Calculated properties

| Compound | Space group | Method | Remark | Result | lab value |
|---|---|---|---|---|---|
| trigonal HgP4 | #164 | hybrid DFT (HSE06) | - | computed smallest valence-to-conduction band separation at the same k-point 0.83 eV | - |
| CaPtTeO6 | P312 | hybrid DFT (HSE06) | - | computed smallest valence-to-conduction band separation at the same k-point 4.28 eV | - |
| cubic Al3InAs4 | #215 | hybrid DFT (HSE06) | - | computed smallest valence-to-conduction band separation at the same k-point 2.18 eV | - |
| monoclinic HgCu2GeTe3S | #8 | hybrid DFT (HSE06) | - | computed smallest valence-to-conduction band separation at the same k-point 0.49 eV; computed band gap with SOC 0.25 eV | - |
| monoclinic Hg3SbBr2Cl | #6 | hybrid DFT (HSE06) | - | computed smallest valence-to-conduction band separation at the same k-point 1.16 eV | - |
| Ho2O2Se | P-3m1 | HSE06+D3 | 4f levels left out | computed smallest valence-to-conduction band separation at the same k-point 3.35 eV | - |
| pyrite-type zinc diselenide | - | hybrid DFT (HSE06) | - | computed smallest valence-to-conduction band separation at the same k-point 2.01 eV; computed band gap with SOC 1.65 eV; ρ_calc 5.89 g/cm³; E_hull (compound itself excluded from the hull) 137 meV/atom | - |
| O-form phosphorus pentoxide | - | hybrid DFT (HSE06) | - | computed smallest valence-to-conduction band separation at the same k-point 7.67 eV | - |
| Cd2TiO4 | P4322 | hybrid DFT (HSE06) | - | computed smallest valence-to-conduction band separation at the same k-point 3.39 eV; computed band gap with SOC 3.39 eV; ρ_calc 6.15 g/cm³; E_hull (compound itself excluded from the hull) 10 meV/atom | - |
| trigonal AlInN2 | #156 | hybrid DFT (HSE06) | - | computed smallest valence-to-conduction band separation at the same k-point 2.16 eV; ρ_calc 5.49 g/cm³; E_hull (compound itself excluded from the hull) 166 meV/atom | Al0.5In0.5N (alloy, wurtzite, P63mc): optical gap 2.56 eV (film, sputtered on sapphire, degenerate n-type 10^20-10^21 cm-3, Burstein-Moss shifted) |
| tetragonal Sr2GeO4 (strontium orthogermanate) | #139 | hybrid DFT (HSE06) | - | computed smallest valence-to-conduction band separation at the same k-point 5.07 eV; ρ_calc 5.72 g/cm³; E_hull (compound itself excluded from the hull) 91 meV/atom | - |
| tetragonal AlGaCu2Te4 | #82 | HSEsol | - | computed smallest valence-to-conduction band separation at the same k-point 1.72 eV; computed band gap with SOC 1.39 eV; ρ_calc 5.70 g/cm³; E_hull (compound itself excluded from the hull) 1 meV/atom | AlGaCu2Te4 (alloy, I-42d): band gap 1.45 eV (nanostructure), band gap 1.65 eV (film, optical absorption) |
| SnClF | Pnma | hybrid DFT (HSE06) | - | computed smallest valence-to-conduction band separation at the same k-point 4.22 eV | - |
| tetragonal Ga3AgAs2Te2 | #115 | hybrid DFT (HSE06) | - | computed smallest valence-to-conduction band separation at the same k-point 0.76 eV; computed band gap with SOC 0.60 eV | - |
| Cu4HfSe4 | P-43m | hybrid DFT (HSE06) | - | computed smallest valence-to-conduction band separation at the same k-point 2.45 eV | - |
| defect chalcopyrite zinc aluminum telluride | - | hybrid DFT (HSE06) | - | computed smallest valence-to-conduction band separation at the same k-point 2.53 eV | - |